YTiO3 (space group R3c)
functional: DFT-PBEsol
net moment: 0.20 μB per atom
measured: YTiO3 (phase not stated): saturation moment per atom = 0.168 μB (4.2 K, b and c are easy axes, magnetization)

tetragonal GeMgMn (space group P4/nmm)
functional: PBE+D2
net moment: 0.65 μB per atom

CoNi (space group Fd-3m), (001) surface, 6.9 Å film
functional: DFT-PBEsol
remark: doubtful
net moment: 1.25 μB per atom

O1-CoO₂ (space group P-3m1), isolated sheet, 2 ML
functional: r2SCAN+D3(BJ)
net moment: 0.33 μB per atom

rhombohedral Cl₃Cr
functional: PBE+D2
net moment: 0.75 μB per atom
measured: saturation moment per atom = 0.75 μB (rhombohedral low-temperature phase, in a saturating field, 2 K, magnetization)

hexagonal Mn₃Sn (space group P6₃/mmc), (0001) face, 8.5 Å slab
functional: DFT-PBEsol
net moment: 1.61 μB per atom

NiO, (001) film, about 8 Å thick
functional: DFT-PBE
remark: not the ground state
net moment: 0.89 μB per atom

L10 FeNi, (1 1 0) face, 8.7 Å slab
functional: DFT-r2SCAN
net moment: 1.77 μB per atom

cubic CoFe (space group Pm-3m), (1 1 0) face, 7.8 Å slab
functional: DFT (LDA)
net moment: 2.13 μB per atom

orthorhombic NbO₄V (space group Imm2), (1 0 0) face, 7.9 Å slab
functional: DFT-r2SCAN
net moment: 0.33 μB per atom

monoclinic Ni₂Pt (space group P2/m), (0 0 1) face, 18.8 Å slab
functional: vdW-DF-cx
net moment: 0.55 μB per atom

trigonal CoNiPd (space group P3m1)
functional: DFT-PBEsol
net moment: 0.93 μB per atom

orthorhombic FeNi₃ (space group Pmmn), (1 0 0) face, 6.1 Å slab
functional: DFT-PBE
net moment: 1.23 μB per atom

orthorhombic CoFeN (space group Pmn2₁), (1 0 0) face, 4.2 Å slab
functional: DFT (LDA)
net moment: 0.84 μB per atom

tetragonal Al₂CoRh (space group P4/mmm), (1 1 0) face, 8.3 Å slab
functional: WC
net moment: 0.07 μB per atom

NiAs-type CrTe (space group P6₃/mmc), (11-20) face, 8.2 Å slab
functional: RPBE
net moment: 2.00 μB per atom

modderite (AsCo), (0 1 0) face, 5.2 Å slab
functional: DFT-PBE
net moment: 0.18 μB per atom

β-Co, (0 0 1) face, 13.9 Å slab
functional: DFT-r2SCAN
net moment: 1.83 μB per atom

Fe3CoNi2 (space group C2/m)
functional: DFT-PBEsol
net moment: 1.78 μB per atom

ordered CrI₂.₅Cl₀.₅, isolated sheet
functional: DFT-r2SCAN
net moment: 0.75 μB per atom

orthorhombic CoFe₂Ni (space group Imm2), (1 0 0) face, 6.2 Å slab
functional: DFT (LDA)
net moment: 1.98 μB per atom

TaV2Co6Ni3 (space group R-3m)
functional: DFT-r2SCAN
remark: doubtful
net moment: 0.28 μB per atom

MoNiSi (space group F-43m)
functional: BLYP
net moment: 0.44 μB per atom

monoclinic CoFeNi (space group C2/m)
functional: DFT-r2SCAN
net moment: 1.67 μB per atom
measured: Fe0.3333Co0.3333Ni0.3333 (alloy, Fm-3m): saturation moment per atom = 1.7 μB (5 K, SQUID magnetometry)